UC10O2N2H10Cl4 (P-1): calculated and measured properties

Volume. Measurements give 13.16 Å³/atom (298 K, diffraction). Calculations give 12.55 Å³/atom with r2SCAN+rVV10.